According to SCAN, the (11-20) ScAlN2 surface (P-6m2) (7.0 Å film) has an E_vac − E_VBM of 3.5 eV.

At the LDA level, Nb2W2S5Te3 (Cm) (remark: doubtful) shows a density of states N(E) averaged over approximately EF ± 0.4 eV of 0.471 states/eV per atom.

According to EAM (force field), the (110) AgPb surface (Pm-3m) (7.8 Å film) has a specific surface energy of 0.6 J/m2.

At the LDA level, the (11-20) δ-WN surface (P-6m2) (5.7 Å film) shows an average nearest-neighbor distance of 2.070 angstrom, a geometric slab thickness excluding atomic radii of 4.055 angstrom and a shortest interatomic contact of 2.048 angstrom.

According to PBEsol, NiAs-type SnCu (P63/mmc) has an E_form of -0.1 eV/atom.

Experimentally, bulk Al2Cu (Al2Cu type, I4/mcm) has a band gap of 0 eV (a metal, no gap). According to LDA, the (110) surface of fluorite-type Al2Cu (Fm-3m) (10.1 Å film) has a calculated bandgap of 0.0 eV.

At the PBE+D3(BJ) level, neutral Vac_O (site 2 of 3) in Ga2O3 (P-1) (30-atom cell, Ga-rich) (remark: doubtful: it includes the strain energy of another functional's geometry) shows a defect formation enthalpy ΔHf of 1.4 eV.

Experiment gives CuO (C2/c) a volume of 9.85 Å³/atom (diffraction). According to PBEsol, CuO (P42/mmc) has a volume per atom of 11 Å3/atom.

According to rev-vdW-DF2, the (001) surface of KSbSe2 (P2/c) (18.8 Å film) (remark: doubtful: it includes the strain energy of another functional's geometry) has a specific surface energy of 0.2 J/m2.

At the PBE level, RuFe2Ni (P4/mmm) shows a lowest optical phonon frequency at Γ (imaginary shown as negative) of 142.1 cm⁻¹.

At the RPBE level, neutral As_In (next to 4 As) in In2SbAs (P-4m2) (32-atom cell) shows a calculated gap between the highest occupied and lowest unoccupied levels of 0.000 eV.

According to SCAN, a (11-20) slab of bromellite (BeO) (8.1 Å film) (remark: doubtful: it includes the strain energy of another functional's geometry) has a specific surface energy of 1.6 J/m2.

According to r2SCAN+rVV10, NaMoSO (R3m) has a calculated bandgap of 0.0 eV.

At the PBE level, the (010) Ta2O5 surface (Cmmm) (13.0 Å film) (remark: doubtful: it includes the strain energy of another functional's geometry) shows a specific surface energy of 0.6 J/m2.

At the MACE-MPA-0 (machine-learned potential) level, Sc2InGaO6 (R3) shows an aggregate shear-wave velocity VS of 3.734 km s⁻¹ and a θD^el of 545.9 K.

According to PBEsol, LuSc5Ta2O14 (C2) has a direction-averaged hole mass mh (harmonic mean) of 1.786 m₀ and a mixing energy relative to Lu3TaO7 and Sc3TaO7 in the C2221 structure of -13.32 meV/atom.

When HfC (Fm-3m) is measured, the work function is 3.47 eV (298 K). At the PBEsol level, the (001) rock-salt HfC surface (11.6 Å film) shows a work function of 4.3 eV.

In experiments on AlAs (zincblende, F-43m), the density is 3.76 g/cm³. According to PBEsol, wurtzite AlAs has a cell length a of 4.008 angstrom, a lattice parameter c of 6.587 angstrom, a mass per unit volume of 3.693 g cm⁻³, an average nearest-neighbor distance of 2.457 angstrom and a mean bond length at the As site for 4-fold coordination of 2.460 angstrom.

At the SCAN level, a neutral P vacancy in K3P (P63/mmc) (24-atom cell, K-rich) (remark: doubtful: it includes the strain energy of another functional's geometry) shows a defect formation enthalpy ΔHf of 1.7 eV.

At the SCAN level, HfTi3Si8 (Amm2) shows a density of states N(E) averaged over approximately EF ± 0.4 eV of 0.254 states/eV per atom.

At the r2SCAN+rVV10 level, N_C (next to 2 Si and 2 Sn) in Sn4Si4C5Ge3 (Pm) (1 in 10) (remark: doubtful: it includes the strain energy of another functional's geometry) shows a substitution energy E_sub of -0.7 eV.

Measurements on PdCu (Pm-3m) find a volume of 13.34 Å³/atom (diffraction). According to r2SCAN, CsCl-type PdCu has a volume per atom of 13 Å3/atom.

At the HSE06@PBE level, the (11-20) surface of GaAl2AsSb2 (P3m1) (8.6 Å film) shows a calculated bandgap of 1.4 eV.

At the PBE level, the (001) surface of δ′-Ti2N (I41/amd) (11.0 Å film) shows a work function of 3.4 eV.